First-principles data

crystal & space group & system & theory & remark & computed smallest direct gap [eV] & experiment \\
\hline
SnPt4Se10 & - & sheet & DFT-PBE & - & 1.172 & - \\
rock salt InN & Fm-3m & constrained to the ScN lattice & DFT-HSE06 & - & 2.874 & unstrained InN (P63mc): band gap 0.7 eV (photoluminescence) \\
ordered Ga$_{0.5}$Al$_{0.5}$N & R3m & constrained to the InAlN$_{2}$ lattice & GW (G0W0 from PBEsol) & - & 2.361 & - \\
W3MoO12 & I4mm & at 6 GPa & vdW-DF-cx & - & 0.254 & - \\
MgZn$_{2}$O$_{3}$ & P3m1 & - & GW (G0W0 from PBE) & - & 2.738 & MgZn2O3 (alloy, P63mc): band gap 3.99 eV (film, optical transmission) \\
Cd$_{3}$Be$_{3}$SSe$_{5}$ & P3m1 & -4.5% (0001) biaxial strain, out-of-plane dimension fixed & DFT-PBEsol & - & 0.531 & - \\
TiO$_{2}$ & P4$_{2}$/nmc & - & GW (G0W0 from PBE) & - & 3.908 & TiO2 (anatase, I41/amd): smallest direct gap 3.98 eV (experiment quoted from earlier work) \\
ordered Hf$_{0.25}$Zr$_{0.25}$Ti$_{0.5}$O$_{2}$ & Pmm2 & - & GW (G0W0 from PBEsol) & - & 4.012 & - \\
ordered Al$_{0.5}$Ga$_{0.5}$CuO$_{2}$ & P-3m1 & - & mBJ & - & 2.962 & - \\
Pb$_{2}$HfSnO$_{6}$ & P4/mmm & under 10 GPa & DFT-PBEsol & - & 2.467 & - \\
PbGeO$_{3}$ & Cm & under uniaxial strain of +1% in the [100] direction & DFT-PBE & doubtful: it relaxed to a cell whose proportions differ from the given one's by over 8% & 1.103 & - \\
H$_{2}$CdO$_{2}$ & Cm & - & r²SCAN+rVV10 & - & 2.215 & - \\